1. Sc3BiS2Se2Te2, sheet: DFT (LDA) computed energy band gap 0.41 eV
2. ordered In0.5Al0.5N [No. 33], (100)-oriented surface, 5.8 Å thick layer: HSE06@PBE computed energy band gap 2.26 eV [experimental value: In0.5Al0.5N (alloy, wurtzite, P63mc): optical gap = 2.56 eV (film, sputtered on sapphire, degenerate n-type 10^20-10^21 cm-3, Burstein-Moss shifted)]
3. tetragonal tin(II) fluoride, (001)-oriented surface, 8.2 Å thick layer: DFT (LDA) computed energy band gap 3.55 eV
4. MoS3Se3W2, 2D sheet: WC computed energy band gap 1.61 eV
5. Zr3MoN4 [P-6m2]: DFT (r2SCAN) computed energy band gap 0.00 eV
6. GeSi3Sn2 [No. 8]: GW (G₀W₀@PBE) computed energy band gap 0.58 eV
7. orthorhombic thallium(I) iodide, 2D sheet, 1 monolayer: DFT (r2SCAN) computed energy band gap 3.24 eV [experimental value: bulk TlI (Cmcm): band gap = 2.8 eV]
8. PbSi9 [No. 160], (11-20)-oriented surface, 5.9 Å thick layer: DFT (r2SCAN) computed energy band gap 0.15 eV
9. TiAl [Pmmm], (110) surface, 7.1 Å film: AM05 computed energy band gap 0.00 eV [experimental value: bulk TiAl (P4/mmm): band gap = 0 eV (metallic, no gap)]
10. AlInGaSe2S [Cm]: HSE06@PBE computed energy band gap 1.90 eV
11. Cl6GeZn [No. 5]: rev-vdW-DF2 computed energy band gap 2.17 eV
12. In5As4Sb [I-4m2], (100) surface, 8.8 Å film: DFT (r2SCAN) computed energy band gap 1.00 eV
13. cubic zinc(II) selenide: HSE06@PBE computed energy band gap 2.12 eV [experimental value: band gap = 2.7 eV (bulk)]
14. WSn2 [P6222], (0001) surface, 15.0 Å film: hybrid DFT (HSE06) computed energy band gap 0.00 eV
15. Cd2SnO4 [Pbam], (010) surface, 10.0 Å film: DFT-PBEsol computed energy band gap 0.71 eV
16. graphite (carbon) [No. 194], 2D sheet, layer count 3: rev-vdW-DF2 computed energy band gap 0.00 eV [experimental value: C (P63/mmc): band gap = 0.0 eV (film, 1 layer, electrical transport in field-effect transistors)]